GaAl2N2Sb (P21) by DFT-PBEsol -> B0 125 GPa
quaternary Heusler MnCoNiSn (F-43m) by DFT-PBEsol -> minimum optical phonon frequency ω_min at the Γ point (imaginary modes negative) 179.8 cm-1
Ni2In-type MnCoGe, +3% uniaxial strain along [11-20] by DFT-PBEsol -> DOS within ~0.2 eV of EF 0.758 states/eV per atom, spin polarization near EF -6.53 %, maximum spin magnetic moment on a single atom 2.484 μB, energy relative to the unstrained structure 8.256 meV/atom, uniaxial stress (tension positive) 7.369 GPa; vs experimental value: MnCoGe (hexagonal Ni2In-type, P63/mmc): ordered moment = 2.4 μB (for Mn, NMR)
YSc2InN (P4/mmm) by BEEF-vdW -> volume per atom 19.5 Å^3/atom
ZrTiRh (P4/nmm) by HSE03 -> volume per atom 17.1 Å^3/atom
Pb3SnS2Te2 (P3m1), at 6 GPa by DFT-PBEsol (remark: without LO-TO splitting) -> highest phonon wavenumber at q = 0 (without LO–TO splitting) 306 cm-1
NaLuPo2 (R-3m), +0.8% uniaxial strain along [11-20] by DFT-r2SCAN -> calculated minimum vertical band gap 2.036 eV
YPt5 (F-43m), on the lattice of YAu5 by DFT-PBEsol -> DOS within ~0.2 eV of EF 0.998 states/eV per atom
InAlB2P4 (Pmm2) by GW (G₀W₀@r²SCAN) -> calculated energy band gap 1.14 eV
HgBiAs (R3m) by TASK -> calculated energy band gap 0.00 eV
CaCo2Si2 (I4/mmm), +2.4% biaxial strain in the (001) plane, other dimensions held by DFT-HSE06 -> calculated energy band gap 0.00 eV
Ga5P2As3 (I-4m2) by DFT-HSE06 -> calculated minimum vertical band gap 1.797 eV; vs experimental value: GaAs0.6P0.4 (alloy, F-43m): band gap = 1.91 eV (300 K)
TaMo5 (Cmmm) by MACE-MPA-0 (machine-learned potential) -> formation enthalpy -0.08 eV per atom
Al2Sn2SeS3 (Fmm2) by AM05 -> volume per atom 23.9 Å^3/atom
Ga5N2As3 (R3m), on the lattice of Ga5N2P3 by BEEF-vdW -> DOS within ~0.2 eV of EF 0.064 states/eV per atom
Hf2Co (P-3m1), on the lattice of Hf2Ru by DFT-HSE06 -> minimum optical phonon frequency ω_min at the Γ point (imaginary modes negative) -126.5 cm-1
indium monobismuthide (F-43m) by DFT-PBEsol -> volume per atom 38.0 Å^3/atom; vs experimental value: InBi (P4/nmm): volume = 29.88 Å³/atom (diffraction)
Ga2NSb (Pmc21) by DFT-PBEsol -> minimum optical phonon frequency ω_min at the Γ point (imaginary modes negative) 36.91 cm-1
Mo4CuPt3 (Amm2) by HSE03+SOC -> calculated energy band gap 0.00 eV
BaCa5Ga2O2 (I4/mmm) by SevenNet-l3i5 (machine-learned potential) -> B0 44 GPa
Ca6ZrSe8 (Fm-3m), -1.5% biaxial strain in the (001) plane by DFT-r2SCAN (remark: without LO-TO splitting) -> highest phonon wavenumber at q = 0 (without LO–TO splitting) 271 cm-1
Ba6MgZnO8 (R32) by DFT-PBEsol -> transverse elastic wave velocity in the polycrystal 2.366 km/s, θD from elastic constants 299.6 K
Zn2Al (I4/mmm) by DFT-r2SCAN (remark: without LO-TO splitting) -> highest phonon wavenumber at q = 0 (without LO–TO splitting) 335 cm-1
Cs3RbAg2Bi2 (Pm) by DFT-HSE06 -> formation enthalpy -0.39 eV per atom